We ran r2SCAN+rVV10 on Ta2FeCoSiSb (Pmn2_1, #31) and found that its density is 10.96 g/cm³, its energy above competing phases is 69 meV/atom and its cohesive energy is 6.08 eV/atom.
When Li3Cu(C6H4O3N)4·4H2O (P1, #1) is calculated with DFT (r2SCAN), the electronic permittivity by r2SCAN is 3.08.
When CuMgTe2Se2O10 (P-1, #2) is calculated with r2SCAN+U+rVV10, the calculated least direct gap is 2.23 eV.
We ran DFT (r2SCAN) on Ag3TiCl6 (P-31c, #163) and found that its density is 4.12 g/cm³, its energy above competing phases is 36 meV/atom and its cohesive energy is 3.25 eV/atom.
Measurements on MgS (Fm-3m) find a density of 2.68 g/cm³ (pycnometry) and a cohesive energy of 185 kcal/mol (298 K). When zinc-blende MgS is calculated with DFT (r2SCAN), the density is 2.06 g/cm³, the energy above competing phases is 31 meV/atom and the cohesive energy is 3.98 eV/atom.
Experimentally, BaAl2Si2O8 (P21/c) has a volume of 14.35 Å³/atom (diffraction). When BaAl2Si2O8 (C2/c, #15) is calculated with DFT-PBEsol, the volume is 14.2 Å³ per atom.
We ran r2SCAN+U on CsLiNi6Sb2O12 (C2/m, #12) (remark: the magnetic order is undecided) and found that its largest atomic moment is 1.67 μB, its magnetisation is 0.16 T and its lead of parallel spins over the best other order is -36 meV per magnetic atom.
When Mg3AsN (P6_3/mmc, #194) is calculated with hybrid DFT (HSE06), the calculated least direct gap is 1.88 eV and the calculated band gap with spin-orbit coupling is 1.81 eV.
When NaHf2RuO7 (Cmcm) is calculated with DFT (r2SCAN), the calculated band gap is 0.43 eV.
In the lab, Sn2OF2 (C2/m) shows a density of 5.11 g/cm³ (single crystal, measured density). We ran r2SCAN+rVV10 on Sn2OF2 (C2/m, #12) and found that its density is 5.37 g/cm³, its energy above competing phases is 15 meV/atom and its cohesive energy is 4.35 eV/atom.
When NaBi3O3SICl (P2_1/m, #11) is calculated with r2SCAN+rVV10, the volume is 20.7 Å³ per atom.
When the Bi2V2WMoO14(001) surface (P-1, #2) is calculated with r2SCAN+rVV10, the semilocal ionisation energy is 9.25 eV and the semilocal electron affinity is 7.09 eV.